Relaxed structures from a DFT study of Zr on Mg's site in MgAl2O4 (Fd-3m)

They can include metastable forms and reference structures, such as a clean host or a free molecule. Learned potentials proposed many of the starting structures, and made any amorphous part.

A periodic cell (Al24Mg11O48Zr, charge +2), relaxed in r2SCAN:
84
Lattice="-8.0847 -4.0424 4.0424 -4.0424 4.0424 8.0847 -4.0424 8.0847 -4.0424" pbc="T T T"
Al -4.05 5.991 -2.012
O -5.944 6.178 -1.918
O -9.989 3.921 -0.117
O -4.142 6.182 -0.123
O -5.944 7.977 -0.121
Al -2.087 2.028 -0.013
Al -8.015 4.032 -0.011
Al -6.055 6.065 -0.006
O -3.944 1.905 0.111
O -6.154 4.159 0.106
O -7.986 5.949 0.109
Mg -7.069 1.009 1.008
Zr -11.117 5.053 1.006
Mg -7.074 9.095 1.005
O -3.94 0.117 1.9
O -10.221 1.921 1.903
O -2.109 1.902 1.899
O -7.99 4.164 1.898
O -6.153 5.954 1.9
Al -2.084 -0.009 2.025
Al -4.048 2.026 2.021
Al -6.05 4.038 2.022
Al -8.015 6.073 2.027
O -8.192 -0.118 2.133
O -5.959 2.133 2.13
O -12.241 3.923 2.135
O -4.145 3.926 2.124
O -9.987 6.181 2.132
O -8.2 7.968 2.126
Mg -5.041 -0.993 3.01
Mg -9.078 3.023 3.045
Mg -5.042 7.064 3.03
O -8.201 -1.902 3.921
O -9.988 -0.118 3.93
O -4.15 2.128 3.93
O -5.949 3.939 3.927
O -8.203 6.165 3.921
O -9.998 7.966 3.922
Al -8.092 0.066 4.029
Al -6.057 2.03 4.031
Al -4.047 4.037 4.029
Al -8.086 8.074 4.037
Al -12.134 4.032 4.108
O -10.224 4.163 4.135
O -12.012 5.949 4.136
Al -10.096 6.073 4.11
O -6.18 0.09 4.155
O -7.967 1.922 4.155
O -6.175 8.169 4.152
O -7.968 10.004 4.156
Mg -7.072 5.049 5.05
Mg -11.117 9.095 5.049
Mg -11.114 1.009 5.053
O -7.966 0.089 5.941
O -6.18 1.92 5.942
O -7.971 8.168 5.949
O -12.016 4.158 5.969
O -3.922 4.157 5.971
O -10.223 5.954 5.971
Al -6.055 0.064 6.067
Al -8.09 2.03 6.064
Al -10.1 4.037 6.073
Al -12.129 6.064 6.069
Al -6.059 8.073 6.063
O -9.992 2.132 6.164
O -8.195 3.938 6.173
O -14.04 6.177 6.179
O -5.943 6.164 6.179
O -12.244 7.976 6.18
Mg -9.112 -0.993 7.08
Mg -5.068 3.018 7.054
Mg -9.093 7.064 7.081
O -8.191 2.128 7.971
O -9.998 3.925 7.977
O -12.246 6.181 7.981
Al -10.101 2.026 8.073
Al -8.092 4.037 8.076
Al -14.136 5.992 8.073
O -10.222 0.117 8.182
O -12.011 1.905 8.178
O -6.151 4.158 8.199
Al -10.098 -0.01 10.038
O -10.224 1.901 10.014
Al -12.135 2.027 10.035

A periodic cell (Al24Mg11O48Zr, atomic moments summing to 1.5 μB), relaxed in r2SCAN with forces of up to 0.12 eV/Å left:
84
Lattice="-8.0847 -4.0424 4.0424 -4.0424 4.0424 8.0847 -4.0424 8.0847 -4.0424" pbc="T T T"
Al -4.055 6.072 -2.028
O -5.992 6.151 -1.902
O -9.857 3.82 -0.228
O -4.161 6.178 -0.116
O -5.993 7.962 -0.091
Al -2.079 2.029 -0.008
Al -8.017 4.006 -0.039
Al -6.071 6.069 -0.008
O -3.967 1.91 0.106
O -6.158 4.153 0.112
O -7.997 5.938 0.122
Mg -7.059 0.986 1.019
Zr -10.952 5.041 1.013
Mg -7.076 9.115 0.995
O -3.972 0.106 1.908
O -10.201 1.915 1.9
O -2.177 1.909 1.915
O -7.988 4.159 1.903
O -6.159 5.95 1.911
Al -10.108 0.006 2.028
Al -2.082 -0.012 2.028
Al -4.066 2.023 2.023
Al -6.069 4.039 2.026
Al -10.071 8.132 2.043
O -8.191 -0.116 2.138
O -5.969 2.135 2.134
O -4.171 3.934 2.132
Al -8.02 6.1 2.052
O -12.377 3.906 2.154
O -9.863 6.288 2.235
O -8.143 8.021 2.153
Mg -5.074 -1.019 3.036
Mg -9.09 3.02 3.037
Mg -5.042 7.078 3.029
O -8.333 -1.887 3.91
O -10.034 -0.084 3.928
O -4.169 2.136 3.931
O -5.966 3.929 3.934
Al -6.074 2.022 4.043
Al -12.143 4.045 4.029
Al -4.054 4.038 4.041
O -8.142 6.198 3.967
O -9.961 8.015 3.958
Al -8.104 -0.008 4.053
O -10.206 4.154 4.143
O -11.994 5.95 4.121
Al -10.065 6.083 4.075
Al -8.063 8.106 4.052
O -6.17 0.12 4.164
O -7.98 1.903 4.163
O -6.151 8.197 4.154
O -7.948 10.025 4.15
Mg -11.119 9.107 5.03
Mg -11.143 1.017 5.053
Mg -7.075 5.038 5.064
O -12.01 4.141 5.932
O -10.197 5.943 5.945
O -7.963 0.098 5.962
O -6.178 1.926 5.961
Al -10.108 4.027 6.05
O -3.924 4.143 5.961
Al -12.105 6.047 6.039
Al -14.113 8.06 6.013
O -7.972 8.216 5.952
Al -8.096 2.014 6.065
O -14.001 6.143 6.13
O -12.183 7.948 6.124
O -10.007 2.118 6.168
O -8.207 3.921 6.167
O -5.987 6.186 6.155
Mg -9.106 -1.026 7.057
Mg -5.062 3.043 7.087
Mg -9.093 7.084 7.055
O -12.176 6.129 7.947
O -8.211 2.124 7.965
O -10.008 3.918 7.962
Al -10.118 2.014 8.076
Al -8.108 4.034 8.076
Al -14.102 6.023 8.061
O -10.223 0.098 8.177
O -12.027 1.9 8.195
O -6.218 4.145 8.191
O -10.214 1.895 9.98
Al -12.147 2.012 10.111

A periodic cell (Al24Mg11O48Zr, charge +1, atomic moments summing to 0.8 μB), relaxed in r2SCAN with forces of up to 0.27 eV/Å left:
84
Lattice="-8.0847 -4.0424 4.0424 -4.0424 4.0424 8.0847 -4.0424 8.0847 -4.0424" pbc="T T T"
Al -4.058 6.011 -2.016
O -5.971 6.149 -1.91
O -9.925 3.837 -0.165
O -4.154 6.158 -0.113
O -5.961 7.964 -0.113
Al -2.066 2.044 -0.006
Al -8.023 4.01 -0.019
Al -6.061 6.058 -0.007
O -3.941 1.914 0.111
O -6.158 4.147 0.112
O -7.992 5.94 0.114
Mg -7.056 1.005 1.01
Zr -11.065 5.045 0.998
Mg -7.066 9.099 0.994
O -3.938 0.117 1.903
O -10.216 1.924 1.897
O -2.124 1.906 1.906
O -7.988 4.161 1.899
O -6.161 5.95 1.903
Al -10.103 0.001 2.02
Al -2.063 -0.02 2.022
Al -4.044 2.028 2.023
Al -6.054 4.039 2.025
Al -8.03 6.087 2.03
O -8.195 -0.095 2.127
O -5.955 2.135 2.136
O -12.295 3.868 2.145
O -4.148 3.932 2.134
O -8.169 7.998 2.134
O -9.935 6.262 2.169
Mg -5.039 -0.995 3.018
Mg -9.08 3.021 3.038
Mg -5.038 7.067 3.023
O -8.252 -1.84 3.914
O -10.01 -0.084 3.923
O -4.152 2.135 3.933
O -5.948 3.939 3.932
O -8.179 6.177 3.933
O -9.979 7.994 3.941
Al -8.1 0.057 4.035
Al -6.058 2.03 4.038
Al -4.042 4.045 4.041
Al -8.073 8.085 4.039
Al -12.133 4.022 4.062
O -10.216 4.158 4.13
O -12.001 5.943 4.124
Al -10.085 6.08 4.075
O -6.162 8.173 4.15
O -6.173 0.102 4.158
O -7.966 1.925 4.157
O -7.959 10.004 4.15
Mg -11.123 9.092 5.044
Mg -11.122 1.015 5.063
Mg -7.068 5.052 5.055
O -6.171 1.929 5.949
O -12.007 4.142 5.943
O -10.208 5.948 5.948
O -7.97 8.182 5.947
O -7.962 0.107 5.953
O -3.919 4.159 5.973
Al -12.114 6.049 6.05
Al -6.038 0.066 6.078
Al -8.084 2.028 6.067
Al -10.099 4.036 6.061
O -9.989 2.131 6.169
O -8.193 3.935 6.171
O -14.017 6.15 6.151
O -5.954 6.179 6.173
O -12.222 7.958 6.159
Mg -9.102 -1.001 7.074
Mg -5.059 3.029 7.07
Mg -9.094 7.069 7.069
O -8.191 2.133 7.972
O -9.994 3.927 7.972
O -12.211 6.145 7.958
Al -10.1 2.025 8.081
Al -8.09 4.044 8.077
Al -14.118 5.993 8.06
O -10.215 0.113 8.187
O -12.01 1.911 8.193
O -6.168 4.162 8.195
O -10.215 1.903 10.014
Al -10.088 -0.021 10.058
Al -12.132 2.037 10.075

A periodic cell (Al24Mg11O48Zr, charge +1, atomic moments summing to 0.8 μB), relaxed in r2SCAN with forces of up to 0.19 eV/Å left:
84
Lattice="-8.0847 -4.0424 4.0424 -4.0424 4.0424 8.0847 -4.0424 8.0847 -4.0424" pbc="T T T"
Al -4.067 6.031 -2.025
O -5.967 6.173 -1.926
O -9.905 3.827 -0.174
O -4.174 6.159 -0.117
O -5.982 7.96 -0.11
Al -2.123 2.047 -0.025
Al -8.02 3.999 -0.029
Al -6.076 6.056 -0.007
O -3.978 1.903 0.11
O -6.163 4.139 0.103
O -7.996 5.926 0.102
Zr -11.141 5.036 0.784
Mg -7.072 0.999 1.007
Mg -7.098 9.074 1.005
O -3.955 0.11 1.908
O -10.238 1.914 1.876
O -2.148 1.91 1.895
O -7.991 4.135 1.891
O -6.184 5.935 1.903
Al -2.068 -0.006 2.03
Al -4.068 2.017 2.027
Al -6.072 4.03 2.024
Al -8.075 6.048 2.021
O -8.232 -0.098 2.106
O -5.973 2.124 2.137
O -4.168 3.921 2.137
O -8.225 7.952 2.112
O -12.264 3.923 2.183
O -10.015 6.158 2.177
Mg -5.056 -1.004 3.028
Mg -9.12 3.027 3.022
Mg -5.066 7.051 3.019
O -8.321 -1.821 3.87
O -10.056 -0.083 3.906
O -4.171 2.124 3.941
O -5.965 3.925 3.941
O -8.211 6.156 3.922
O -10.014 7.965 3.922
Al -8.144 0.073 4.015
Al -6.083 2.018 4.041
Al -4.063 4.027 4.041
Al -8.113 8.064 4.025
O -6.218 0.092 4.144
O -7.998 1.928 4.15
Al -12.145 4.025 4.065
Al -10.12 6.045 4.063
O -6.198 8.16 4.133
O -7.977 9.994 4.135
O -10.231 4.135 4.158
O -12.033 5.937 4.154
Mg -7.109 5.032 5.045
Mg -11.121 9.086 5.043
Mg -11.149 1.013 5.063
O -8.004 0.092 5.932
O -6.205 1.897 5.946
O -8.001 8.185 5.93
O -12.03 4.128 5.953
O -3.937 4.156 5.999
O -10.222 5.932 5.952
Al -12.127 6.035 6.05
Al -6.101 8.082 6.046
Al -6.089 0.006 6.062
Al -8.111 2.014 6.069
Al -10.118 4.022 6.066
O -14.043 6.144 6.15
O -12.228 7.948 6.148
O -10.013 2.115 6.18
O -8.21 3.918 6.183
O -6.001 6.174 6.15
Mg -9.113 -1.023 7.076
Mg -5.098 3.006 7.064
Mg -9.108 7.064 7.055
O -8.214 2.115 7.982
O -10.012 3.906 7.983
Al -14.133 5.973 8.048
O -12.222 6.134 7.951
Al -10.119 2.011 8.084
Al -8.109 4.028 8.086
O -10.236 0.1 8.188
O -12.032 1.894 8.188
O -6.185 4.161 8.195
Al -10.09 -0.038 10.04
O -10.25 1.887 10.04
Al -12.18 2.04 10.041

A periodic cell (Al52Mg25O104Zr, charge +2), relaxed in r2SCAN:
182
Lattice="12.1271 4.0424 0 4.0424 0 12.1271 0 -12.1271 4.0424" pbc="T T T"
Mg 9.094 1.005 1.007
O 1.902 -2.113 1.902
O 10.001 -2.139 1.915
O 4.133 0.118 1.902
O 12.24 0.092 1.907
Al 2.03 -4.058 2.026
Al 8.087 -2.025 2.024
Al 6.083 -0.011 2.028
Al 12.116 1.947 2.032
O 3.929 -4.151 2.132
O 6.171 -1.91 2.13
O 7.983 -0.112 2.132
O 10.225 2.139 2.125
Mg 7.061 -5.048 3.027
Mg 11.106 -1.012 3.032
Mg 3.056 -1.036 3.055
O 6.165 -8.2 3.933
O 3.928 -5.957 3.933
O 12.009 -5.946 3.925
O 10.224 -4.161 3.938
O 2.13 -4.146 3.928
O 7.977 -1.911 3.932
O 6.172 -0.108 3.928
O 12.023 2.139 3.924
Al 8.069 -8.09 4.034
Al 10.032 -6.052 4.032
Al 2.029 -6.05 4.038
Al 4.049 -4.045 4.048
Al 12.115 -3.971 4.032
Al 6.07 -2.026 4.046
Al 8.088 -0.001 4.042
Al 10.101 2.015 4.05
O 1.902 0.118 4.132
O 10.002 0.115 4.15
O 8.201 1.914 4.147
O 4.132 -10.226 4.161
O 1.903 -7.996 4.162
O 10.017 -7.966 4.161
O 8.177 -6.176 4.155
O 5.955 -3.935 4.156
O 4.161 -2.139 4.16
O 12.24 -2.116 4.156
Zr 1.01 -11.117 5.053
Mg 5.056 -7.068 5.052
Mg 9.089 -3.029 5.055
Mg 5.058 1.007 5.055
Mg 13.139 1.007 5.06
O 8.179 -7.972 5.95
O 10.016 -6.182 5.946
O 12.245 -3.953 5.946
O 8.198 0.114 5.948
O 5.97 -10.22 5.95
O 1.908 -6.158 5.952
O 4.152 -3.934 5.956
O 5.956 -2.132 5.955
O 10 1.916 5.95
Al 4.115 -10.096 6.075
Al 10.034 -8.096 6.075
Al 2.032 -8.012 6.076
Al 8.067 -6.055 6.074
Al 6.062 -4.041 6.066
Al 4.048 -2.028 6.066
Al 12.117 -2.004 6.074
Al 2.025 -0.009 6.079
Al 10.106 0.002 6.065
Al 8.087 2.023 6.061
O 2.139 -9.989 6.18
O 3.924 -8.204 6.168
O 12.01 -8.203 6.181
O 6.17 -5.954 6.176
O 7.979 -4.155 6.176
O 2.131 -1.907 6.171
O 10.216 -1.915 6.171
O 3.927 -0.11 6.167
O 12.015 -0.107 6.174
Mg 7.074 -9.096 7.085
Mg 3.036 -5.041 7.08
Mg 11.088 -5.026 7.102
Mg 7.083 -1.012 7.058
O 3.924 -10.003 7.966
O 2.124 -8.204 7.967
O 10.223 -8.19 7.966
O 7.978 -5.956 7.974
O 6.173 -4.154 7.977
O 3.932 -1.908 7.977
O 12.015 -1.916 7.973
O 10.213 -0.111 7.973
Al 4.048 -8.078 8.09
Al 6.061 -6.063 8.085
Al 8.076 -4.039 8.091
Al 10.1 -2.014 8.089
Al 4.037 -0.009 8.07
Al 12.125 0.001 8.087
Al 14.143 2.014 8.083
Al 2.032 -10.095 8.157
Al 12.115 -8.097 8.158
O 5.948 -7.978 8.189
O 4.146 -6.178 8.191
O 12.244 -6.182 8.175
O 9.982 -3.92 8.208
O 8.186 -2.123 8.201
O 5.952 0.112 8.177
O 14.035 0.108 8.193
O 12.235 1.91 8.194
Mg 9.091 -7.073 9.102
Mg 5.051 -3.036 9.09
Mg 13.136 -3.026 9.099
Mg 9.1 1.011 9.091
O 4.148 -7.981 9.989
O 12.238 -7.973 10.013
O 5.948 -6.18 9.992
O 14.035 -6.178 10.011
O 8.186 -3.927 10.004
O 9.99 -2.124 10.004
Al 6.076 -0.012 10.032
O 4.161 0.117 10.016
O 12.235 0.106 9.995
O 14.031 1.902 9.989
Al 6.063 -8.086 10.103
Al 4.039 -6.066 10.103
Al 12.117 -6.054 10.123
Al 10.101 -4.037 10.113
Al 8.09 -2.027 10.101
Al 14.144 -0.007 10.102
Al 12.125 2.016 10.1
O 6.175 -9.995 10.209
O 7.974 -8.196 10.214
O 10.218 -5.952 10.211
O 3.934 -4.151 10.217
O 12.019 -4.153 10.212
O 6.167 -1.903 10.225
O 14.258 -1.914 10.217
O 7.966 -0.104 10.226
O 10.213 2.13 10.219
Mg 3.031 -9.086 11.116
Mg 11.11 -9.101 11.129
Mg 7.075 -5.07 11.108
Mg 11.133 -1.02 11.115
Mg 15.135 3.006 11.093
O 7.973 -9.998 12.019
O 6.17 -8.2 12.019
O 14.262 -8.195 12.024
O 3.931 -5.962 12.015
O 12.016 -5.952 12.02
O 10.216 -4.151 12.017
O 7.966 -1.903 12.024
O 6.179 -0.118 12.011
O 14.262 -0.11 12.019
O 12.024 2.136 12.017
Al 6.073 -10.099 12.108
Al 8.088 -8.081 12.121
Al 10.104 -6.062 12.128
Al 4.034 -4.062 12.117
Al 12.125 -4.043 12.129
Al 6.075 -2.096 12.114
Al 14.149 -2.025 12.127
Al 8.159 -0.013 12.116
Al 10.12 2.025 12.118
O 4.155 -10.22 12.221
O 9.998 -7.972 12.236
O 8.195 -6.173 12.235
O 5.951 -3.952 12.239
O 14.041 -3.938 12.243
O 4.161 -2.114 12.246
O 12.243 -2.136 12.243
O 10.015 0.111 12.239
Mg 5.056 -7.073 13.133
Mg 13.13 -7.076 13.135
Mg 9.1 -3.038 13.139
O 8.201 -7.968 14.029
O 9.996 -6.173 14.038
O 12.24 -3.937 14.044
O 5.945 -10.226 14.058
Al 4.031 -10.096 14.075
Al 10.107 -8.081 14.141
Al 8.091 -6.062 14.143
Al 14.141 -4.038 14.142
O 3.938 -8.204 14.267
O 12.019 -8.195 14.263
O 6.173 -5.961 14.263
O 14.266 -5.96 14.267
Mg 7.098 -9.072 15.134

A periodic cell (Al52Mg25O104Zr, atomic moments summing to 1.5 μB), relaxed in r2SCAN with forces of up to 0.12 eV/Å left:
182
Lattice="12.1271 4.0424 0 4.0424 0 12.1271 0 -12.1271 4.0424" pbc="T T T"
Mg 9.079 1.004 1.006
O 1.92 -2.13 1.905
O 9.993 -2.118 1.904
O 4.143 0.119 1.902
O 12.24 0.113 1.909
Al 2.027 -4.038 2.024
Al 8.083 -2.015 2.017
Al 6.066 -0.004 2.028
Al 12.112 2.015 2.026
O 3.94 -4.15 2.131
O 6.171 -1.908 2.133
O 7.97 -0.11 2.135
O 10.182 2.102 2.145
Mg 7.076 -5.041 3.02
Mg 3.042 -1.017 3.039
Mg 11.115 -1.007 3.031
O 6.167 -8.196 3.923
O 3.939 -5.948 3.926
O 11.894 -5.902 3.88
O 2.137 -4.15 3.931
O 10.185 -4.122 3.914
O 7.97 -1.907 3.931
O 6.169 -0.11 3.934
O 12.011 2.119 3.945
Al 8.073 -8.087 4.034
Al 2.028 -6.059 4.035
Al 10.057 -6.05 4.027
Al 4.048 -4.041 4.043
Al 12.115 -4.032 4.036
Al 6.065 -2.02 4.044
Al 8.082 -0.001 4.048
Al 10.096 2.015 4.049
O 9.97 -7.977 4.146
O 8.171 -6.173 4.147
O 5.958 -3.93 4.15
O 12.244 -2.128 4.15
O 4.144 -10.22 4.157
O 1.923 -7.967 4.155
O 4.156 -2.133 4.157
O 1.923 0.117 4.154
O 9.992 0.103 4.158
O 8.184 1.904 4.165
Mg 5.074 -7.053 5.043
Zr 1.138 -11.118 5.053
Mg 9.089 -3.019 5.054
Mg 5.074 1.006 5.078
Mg 13.143 1.008 5.053
O 8.171 -7.975 5.949
O 5.974 -10.217 5.95
O 1.921 -6.158 5.951
O 9.971 -6.172 5.951
O 4.155 -3.932 5.955
O 12.254 -3.938 5.952
O 5.958 -2.129 5.954
O 8.195 0.104 5.96
O 9.996 1.904 5.962
Al 4.106 -10.07 6.094
Al 10.055 -8.098 6.075
Al 2.06 -8.037 6.084
Al 8.074 -6.058 6.062
Al 6.068 -4.038 6.063
Al 4.047 -2.023 6.066
Al 12.134 -2.021 6.06
Al 2.029 -0.003 6.061
Al 10.111 -0.004 6.062
Al 8.087 2.021 6.072
O 11.89 -8.242 6.222
O 3.989 -8.147 6.197
O 6.175 -5.942 6.177
O 7.977 -4.148 6.169
O 2.135 -1.912 6.171
O 10.227 -1.914 6.167
O 3.938 -0.114 6.178
O 12.025 -0.112 6.169
O 2.261 -9.882 6.28
Mg 7.073 -9.092 7.092
Mg 3.043 -5.05 7.081
Mg 11.117 -5.06 7.063
Mg 7.085 -1.022 7.077
O 3.991 -9.97 8.018
O 2.165 -8.153 8.013
O 10.182 -8.208 8.004
O 7.979 -5.949 7.972
O 6.185 -4.148 7.97
O 3.933 -1.911 7.975
O 12.031 -1.91 7.967
O 10.23 -0.116 7.965
Al 2.062 -10.081 8.128
Al 4.069 -8.062 8.106
Al 12.114 -8.088 8.092
Al 6.074 -6.052 8.093
Al 8.099 -4.045 8.075
Al 10.122 -2.029 8.074
Al 4.044 -0.001 8.085
Al 12.135 0 8.077
Al 14.15 2.023 8.082
O 5.975 -7.957 8.214
O 4.169 -6.152 8.211
O 12.257 -6.171 8.182
O 10.012 -3.94 8.181
O 8.217 -2.142 8.178
O 5.96 0.109 8.181
O 14.045 0.115 8.193
O 12.238 1.913 8.187
Mg 9.086 -7.066 9.105
Mg 5.054 -3.041 9.083
Mg 13.143 -3.015 9.105
Mg 9.118 1.015 9.071
O 4.168 -7.954 10.016
O 12.244 -7.971 9.993
O 5.967 -6.158 10.009
O 14.049 -6.17 10.008
O 8.217 -3.945 9.98
O 10.022 -2.144 9.978
O 4.164 0.106 10.001
O 12.239 0.113 9.989
O 14.037 1.917 9.992
Al 6.074 -8.072 10.119
Al 12.134 -6.061 10.099
Al 4.052 -6.049 10.115
Al 10.121 -4.049 10.093
Al 8.113 -2.038 10.085
Al 6.099 -0.022 10.059
Al 14.151 0.009 10.106
Al 12.127 2.022 10.098
O 6.181 -9.987 10.229
O 7.979 -8.191 10.227
O 10.227 -5.956 10.208
O 12.029 -4.154 10.21
O 3.935 -4.14 10.221
O 6.206 -1.948 10.175
O 14.263 -1.896 10.219
O 8.03 -0.132 10.17
O 10.216 2.134 10.209
Mg 3.041 -9.082 11.123
Mg 11.119 -9.094 11.107
Mg 7.093 -5.042 11.114
Mg 11.121 -1.013 11.102
Mg 15.15 3.033 11.116
O 6.303 -0.216 11.903
O 7.981 -9.989 12.022
O 6.181 -8.188 12.028
O 14.261 -8.197 12.015
O 12.022 -5.951 12.005
O 3.933 -5.936 12.021
O 10.227 -4.156 12.007
O 8.032 -1.952 11.992
O 14.259 -0.097 12.016
O 12.012 2.13 12.008
Al 6.069 -10.098 12.13
Al 8.092 -8.078 12.129
Al 10.116 -6.061 12.12
Al 4.041 -4.03 12.127
Al 12.132 -4.037 12.119
Al 6.102 -2.062 12.103
Al 14.148 -2.008 12.125
Al 8.148 -0.03 12.093
O 4.156 -10.217 12.237
O 10.004 -7.972 12.232
O 8.205 -6.166 12.234
O 5.959 -3.938 12.236
O 14.039 -3.916 12.229
O 4.168 -2.115 12.236
O 12.236 -2.122 12.231
O 10.017 0.113 12.237
Mg 5.055 -7.06 13.133
Mg 13.129 -7.077 13.122
Mg 9.119 -3.049 13.141
O 5.961 -10.222 14.035
O 8.2 -7.967 14.035
O 10.003 -6.169 14.032
O 12.228 -3.919 14.025
Al 4.027 -10.102 14.139
Al 10.108 -8.081 14.14
Al 8.093 -6.057 14.143
Al 14.141 -4.031 14.138
O 3.929 -8.179 14.243
O 12.015 -8.195 14.25
O 14.226 -5.937 14.226
O 6.18 -5.948 14.255
Mg 7.082 -9.086 15.148
Al 10.107 -10.1 16.158

A periodic cell (Al52Mg25O104Zr, charge +1, atomic moments summing to 0.8 μB), relaxed in r2SCAN:
182
Lattice="12.1271 4.0424 0 4.0424 0 12.1271 0 -12.1271 4.0424" pbc="T T T"
Mg 9.079 0.998 1.004
O 1.906 -2.125 1.904
O 9.988 -2.125 1.906
O 4.133 0.119 1.903
O 12.239 0.091 1.907
Al 2.027 -4.053 2.026
Al 8.078 -2.02 2.018
Al 6.067 -0.004 2.027
Al 12.104 1.959 2.033
O 3.934 -4.151 2.133
O 6.164 -1.909 2.131
O 7.968 -0.112 2.133
O 10.196 2.106 2.136
Mg 7.07 -5.047 3.027
Mg 3.05 -1.033 3.046
Mg 11.101 -1.01 3.032
O 6.169 -8.197 3.928
O 3.933 -5.955 3.931
O 11.956 -5.881 3.91
O 2.134 -4.147 3.929
O 10.194 -4.127 3.924
O 7.967 -1.908 3.93
O 6.164 -0.108 3.931
O 12.011 2.114 3.938
Al 8.078 -8.088 4.034
Al 2.027 -6.054 4.036
Al 10.054 -6.04 4.034
Al 4.048 -4.045 4.047
Al 12.103 -3.98 4.029
Al 6.064 -2.023 4.046
Al 8.078 -0.001 4.045
O 1.911 0.116 4.13
Al 10.094 2.009 4.051
O 4.134 -10.224 4.155
O 1.905 -7.981 4.158
O 10.005 -7.969 4.153
O 8.181 -6.174 4.154
O 5.955 -3.934 4.155
O 4.158 -2.138 4.161
O 12.239 -2.112 4.154
O 9.988 0.106 4.157
O 8.187 1.909 4.158
Zr 1.036 -11.117 5.046
Mg 5.067 -7.059 5.047
Mg 9.081 -3.017 5.058
Mg 5.057 1.013 5.06
Mg 13.14 1.003 5.06
O 5.963 -10.216 5.948
O 8.182 -7.977 5.948
O 10.006 -6.182 5.949
O 12.244 -3.935 5.95
O 1.913 -6.152 5.95
O 4.155 -3.933 5.957
O 5.956 -2.132 5.957
O 8.189 0.109 5.956
O 9.991 1.91 5.957
Al 4.094 -10.078 6.073
Al 10.057 -8.109 6.069
Al 2.045 -8.016 6.081
Al 8.079 -6.06 6.07
Al 6.067 -4.043 6.066
Al 4.047 -2.024 6.068
Al 12.122 -2.008 6.07
Al 2.027 -0.004 6.064
Al 10.101 0 6.066
Al 8.081 2.02 6.069
O 2.187 -9.912 6.21
O 11.96 -8.266 6.195
O 3.955 -8.168 6.181
O 6.178 -5.951 6.177
O 7.98 -4.154 6.174
O 2.133 -1.908 6.169
O 10.217 -1.912 6.173
O 3.932 -0.109 6.172
O 12.014 -0.107 6.175
Mg 7.073 -9.095 7.083
Mg 3.039 -5.045 7.082
Mg 11.101 -5.036 7.084
Mg 7.076 -1.013 7.073
O 3.943 -9.987 7.979
O 2.141 -8.174 7.987
O 10.208 -8.204 7.977
O 7.981 -5.957 7.974
O 6.178 -4.155 7.974
O 3.931 -1.908 7.979
O 12.018 -1.911 7.972
O 10.215 -0.111 7.973
Al 2.035 -10.086 8.123
Al 4.055 -8.071 8.096
Al 12.118 -8.103 8.115
Al 6.068 -6.062 8.089
Al 8.086 -4.044 8.083
Al 10.106 -2.019 8.084
Al 4.036 -0.003 8.082
Al 12.125 0.002 8.083
Al 14.144 2.02 8.081
O 5.96 -7.973 8.201
O 4.158 -6.166 8.2
O 12.245 -6.181 8.17
O 9.994 -3.928 8.196
O 8.196 -2.132 8.191
O 5.95 0.111 8.192
O 14.037 0.112 8.192
O 12.234 1.913 8.191
Mg 9.091 -7.078 9.099
Mg 5.051 -3.042 9.085
Mg 13.135 -3.021 9.101
Mg 9.1 1.01 9.089
O 4.154 -7.972 10.001
O 12.241 -7.976 9.995
O 5.955 -6.174 10
O 14.04 -6.176 9.999
O 8.199 -3.94 9.992
O 10.002 -2.134 9.992
O 4.157 0.115 10.019
O 12.234 0.111 9.992
O 14.031 1.907 9.988
Al 6.065 -8.082 10.112
Al 4.043 -6.061 10.107
Al 12.124 -6.062 10.105
Al 10.108 -4.045 10.102
Al 8.097 -2.036 10.094
Al 6.076 -0.022 10.066
Al 14.145 -0.001 10.101
Al 12.124 2.02 10.099
O 6.172 -9.994 10.222
O 7.974 -8.196 10.221
O 10.221 -5.958 10.207
O 12.02 -4.157 10.207
O 3.932 -4.148 10.216
O 6.183 -1.933 10.202
O 14.258 -1.907 10.216
O 7.985 -0.119 10.209
O 10.212 2.132 10.215
Mg 3.031 -9.089 11.118
Mg 11.114 -9.097 11.116
Mg 7.084 -5.062 11.11
Mg 11.121 -1.015 11.109
Mg 15.141 3.011 11.104
O 7.972 -9.996 12.025
O 6.174 -8.196 12.026
O 14.259 -8.194 12.019
O 3.927 -5.954 12.014
O 12.02 -5.955 12.011
O 10.221 -4.159 12.01
O 7.997 -1.938 12.007
O 6.231 -0.196 11.978
O 14.257 -0.106 12.014
O 12.018 2.133 12.012
Al 6.067 -10.101 12.127
Al 8.089 -8.082 12.125
Al 10.11 -6.066 12.122
Al 4.035 -4.054 12.119
Al 12.126 -4.043 12.12
Al 6.088 -2.092 12.108
Al 14.143 -2.018 12.123
Al 8.138 -0.028 12.114
Al 10.111 2.025 12.117
O 4.152 -10.217 12.237
O 10 -7.975 12.234
O 8.2 -6.172 12.235
O 5.955 -3.954 12.239
O 14.035 -3.93 12.233
O 4.16 -2.128 12.239
O 12.233 -2.131 12.233
O 10.006 0.111 12.238
Mg 5.054 -7.064 13.13
Mg 13.133 -7.073 13.133
Mg 9.11 -3.049 13.139
O 8.203 -7.967 14.032
O 10.001 -6.171 14.035
O 12.229 -3.93 14.032
O 5.948 -10.224 14.062
Al 4.03 -10.088 14.115
Al 10.11 -8.081 14.142
Al 8.092 -6.06 14.144
Al 14.136 -4.03 14.139
O 3.925 -8.178 14.251
O 12.019 -8.194 14.258
O 6.177 -5.958 14.26
O 14.249 -5.946 14.254
Mg 7.091 -9.072 15.142
